Zr$_3$SiO (Cmcm) by HSE06 hybrid DFT -> heat of formation -1.61 eV/atom
Al$_4$GaP$_2$As$_3$ (I$\bar{4}$m2), -0.75% uniaxial strain along [110] by r2SCAN meta-GGA -> mean strain normal to the load axis 0.242 %
CuBeF$_4$ (P2$_1$/c) by HSE06 hybrid DFT -> lowest zone-centre optic mode frequency (negative when imaginary) -308.8 cm-1
PbSn$_3$Cl$_4$I$_4$ (P1) by rVV10 (remark: doubtful: it relaxed to a cell whose proportions differ from the given one's by over 8%) -> longitudinal wave velocity of the polycrystalline aggregate 2.339 km s⁻¹, v$_t$ (polycrystal) 1.021 km s⁻¹, Θ$_D$ (elastic) 104.6 K
HgMnMg$_2$Te$_4$ (P3m1) by HSE06 hybrid DFT (remark: not the ground state) -> mass per unit volume 4.981 g/cm³, average nearest-neighbour interatomic distance 2.796 Å, unit cell dimension a 4.588 Å, c-axis lattice parameter 14.90 Å, avg. NN distance at the Mn site (4 neighbors) 2.780 Å
GaNbO4 (I-4) by PBEsol+U -> V/N 23.7 A^3/atom [measured: GaNbO4 (C2): volume = 12.59 Å³/atom (diffraction)]
WSi$_3$C$_4$ (Amm2), -4.5% biaxial strain in the (001) plane, other dimensions held by r2SCAN meta-GGA -> lowest zone-centre optic mode frequency (negative when imaginary) 136.2 cm-1
Au$_2$Nb$_2$Ta$_3$Hf (I4mm) by r2SCAN meta-GGA -> heat of formation -0.12 eV/atom
Al4BAs3Sb2 (R3m) by r²SCAN+D3(BJ)-ATM -> V/N 23.4 A^3/atom
GaAgBe$_2$Se$_4$ (I$\bar{4}$2m) by DFT (PBEsol) -> K$_0$ 70 GPa
AlScAg$_2$O$_4$ (P$\bar{3}$m1), 1 + 1 superlattice by r2SCAN meta-GGA (remark: doubtful: two programs disagree under PBEsol) -> c-axis component of the lattice thermal conductivity tensor at 300 K 23.04 W m-1 K-1
Re$_3$Si$_4$ (I4/mmm) by DFT (PBEsol) -> density of states within about 0.2 eV of the Fermi energy 0.374 states/eV per atom